Computed values

formula & symmetry & system & observed & method & remark & result \\
\hline
La$_3$TiO$_4$Cl$_5$ & Pnma & -2% biaxial strain in the (100) plane & - & r2SCAN+D3(BJ) & - & V/N 19 Å³/atom \\
Re$_6$IrCo & P4/mmm & - & - & MACE-MPA-0 (machine-learned potential) & - & B$_0$ 344 GPa \\
Y2ZnSnN4 & Pm & - & - & HSE06 hybrid DFT & doubtful & harmonic mean of the directional hole effective masses 1.287 m_0 \\
RbUO$_3$Cl & P2$_1$/m & - & - & HSE06 hybrid DFT & doubtful: it includes the strain energy of another functional's geometry & formation energy -2.9 eV per atom \\
Mg$_4$CdHgS$_6$ & P2/m & - & - & optB88-vdW & - & V/N 19 Å³/atom \\
Li$_2$PbCrO$_4$ & I$\bar{4}$2m & - & - & r2SCAN meta-GGA & doubtful: the cell is unstable against strain in DFT & elastic stiffness c44 1.24 GPa; ν$_H$ 0.435; polycrystalline longitudinal sound velocity 4.292 km/s; S-wave velocity of the polycrystalline material 1.459 km/s; Debye characteristic temperature from elastic data 215.4 K \\
C$_{24}$H$_{20}$Si & P$\bar{4}$2$_1$c & -0.5% biaxial strain in the (110) plane & unstrained C24H20Si (P-421c): volume = 10.29 Å³/atom (293 K, diffraction) & r2SCAN+D3(BJ)-ATM & - & V/N 10 Å³/atom \\
HfZr$_2$VN$_4$ & Cm & - & - & HSE06 hybrid DFT & - & magnetic moment 0.0 Bohr magnetons per atom \\
HfNb$_4$C$_5$ & R$\bar{3}$m & - & - & r2SCAN meta-GGA & - & V/N 11 Å³/atom \\
FeCuO3 & R-3 & - & - & optPBE-vdW & - & V/N 10 Å³/atom \\
Ba$_2$NiAl & R3m & - & - & HSE06 hybrid DFT & - & calculated bandgap energy 0.0 eV \\
BeZn3Se2Te2 & Pmm2 & - & - & SG4 & - & harmonic mean of the directional hole effective masses 0.237 m_0; Voigt–Reuss–Hill shear modulus 28.36 GPa; Young's modulus (Voigt–Reuss–Hill average) 73.51 GPa; median of the energy distribution of optical transitions 4.878 eV; ν$_H$ 0.296 \\
Li$_3$AsO$_4$ & P$\bar{4}$3n & -3% biaxial strain in the (001) plane & - & HSE06 hybrid DFT & - & V/N 10 Å³/atom \\
Sr$_2$CuGaO$_3$S & P4/nmm & - & band gap = 2.43 eV (powder, diffuse reflectance) & r2SCAN meta-GGA & - & calculated lowest direct bandgap 1.157 eV \\
MnRhCoGe & F-43m & -2% uniaxial strain along [111] & - & v2-sregTM & - & density of states within about 0.2 eV of the Fermi energy 0.253 states/eV per atom; Fermi velocity averaged over the Fermi surface 6.432 10⁵ m/s; spin polarization P close to the Fermi level 95.72 %; maximum site-projected spin moment 3.342 Bohr magnetons \\
Ge3Si & P21/m & -1% biaxial strain in the (001) plane & - & CHGNet 0.3.0 (machine-learned potential) & - & lowest zone-centre optic mode frequency (negative when imaginary) 37.84 cm⁻¹ \\
Ga$_2$ScB$_3$N$_6$ & P$\bar{6}$2m & on the lattice of Ga2AlB3N6 & - & SCAN & doubtful & harmonic mean of the directional hole effective masses 0.943 m_0 \\
InAl$_3$N$_3$As & Cm & - & - & PET-OMat-S (machine-learned potential) & - & V/N 17 Å³/atom \\
Sc$_4$Ag$_2$TlAl & R$\bar{3}$m & - & - & r2SCAN meta-GGA & - & V/N 21 Å³/atom \\
Hf$_2$GeSiO$_8$ & P$\bar{4}$m2 & +1% biaxial strain in the (001) plane & - & HSE06@PBE & - & calculated bandgap energy 4.3 eV \\
Sc3CoRh2Pt6 & C2/m & -1.2% biaxial strain in the (001) plane & - & PET-OMat-S (machine-learned potential) & - & V/N 15 Å³/atom \\
Li2HPS4 & P1 & -2% uniaxial strain along [100] & - & r2SCANh & - & calculated lowest direct bandgap 3.675 eV \\
CaY$_2$ZrO$_6$ & R3 & +6.75% shear strain between [0001] and [11-20] & - & r2SCAN meta-GGA & - & strain energy 13.08 meV/atom; shear stress τ 4.392 GPa \\
C$_9$H$_9$ClO$_3$ & P2$_1$ & - & - & r2SCAN meta-GGA & - & harmonic mean of the directional hole effective masses 2.706 m_0 \\
Cs$_2$LiCoI$_6$ & P$\bar{3}$m1 & - & - & PET-OMat-S (machine-learned potential) & - & Voigt–Reuss–Hill shear modulus 3.67 GPa; Young's modulus (Voigt–Reuss–Hill average) 9.41 GPa; elastic stiffness c11 19.58 GPa; elastic stiffness c12 5.39 GPa; elastic stiffness c13 -0.93 GPa; elastic stiffness c33 19.31 GPa \\
Ca4Ga6O12S & I-43m & - & - & DFT (PBEsol) & - & strong-absorption onset (α = 10 μm⁻¹) 4.384 eV; reflectivity at 589 nm 9.211 %; index of refraction at 589 nm 1.871; optical extinction coefficient at a wavelength of 589 nm 0.000; index of refraction at 193 nm 1.741; optical extinction coefficient at a wavelength of 193 nm 0.762 \\
AgCu$_2$AsSe$_4$ & P$\bar{4}$2m & - & - & DFT (PBEsol) & - & volumetric mass density 6.538 g cm⁻³; nearest-neighbor distance averaged over all atoms 2.485 Å; a-axis lattice constant 5.296 Å; c lattice constant 5.668 Å; mean distance d$_{avg}$ of the 4 nearest atoms from the As site 2.648 Å \\
Pb$_3$SrTa$_2$O$_9$ & P$\bar{3}$m1 & on the lattice of Ba3SrTa2O9 & - & HSE06 hybrid DFT & - & nearest-neighbor distance averaged over all atoms 2.115 Å; average distance from the Pb site to its first coordination shell 2.862 Å \\
KAlSeTe & Cc & - & - & HSE06 hybrid DFT & - & V/N 33 Å³/atom \\
Hf$_2$Co$_3$Ni$_4$ & C2/m & -2.4% biaxial strain in the (010) plane, other dimensions held & - & DFT (PBEsol) & - & magnetic moment 0.3 Bohr magnetons per atom \\
FeGaO$_4$ & P2$_1$/c & on the lattice of RuGaO4 & - & r2SCAN meta-GGA & - & magnetic moment 0.5 Bohr magnetons per atom \\
FeSnSi$_2$ & Cmcm & - & - & r2SCAN meta-GGA & - & volumetric mass density 6.475 g cm⁻³; nearest-neighbor distance averaged over all atoms 2.459 Å; a-axis lattice constant 3.684 Å; b 8.602 Å; c lattice constant 7.468 Å; mean distance d$_{avg}$ of the 13 nearest atoms from the Sn site 2.876 Å \\